Computed values

PET-OMAD-S (machine-learned potential) gives AlB2-type TaB2 in P6/mmm (at 9 GPa) an incompressibility of 280 GPa. In experiments on TaB2 (AlB2-type hexagonal, P6/mmm), the bulk modulus is 336.3 GPa (powder, equation of state from high-pressure X-ray diffraction).

PET-MAD-S 1.6 (machine-learned potential) gives ordered Mg₀.₂₅Zn₀.₇₅Se in I4̄2m a lowest optical-branch frequency at the BZ center (negative for an imaginary mode) of 76.72 1/cm, a lattice thermal conductivity (κxx + κyy + κzz)/3 at 300 K of 14.60 W/(m·K), a 300 K lattice thermal conductivity (LTC) transverse to the c axis of 14.88 W/(m·K), a c-axis lattice thermal conductivity at 300 K of 14.02 W/(m·K) and an average κL at 300 K (isotopically pure) of 15.40 W/(m·K).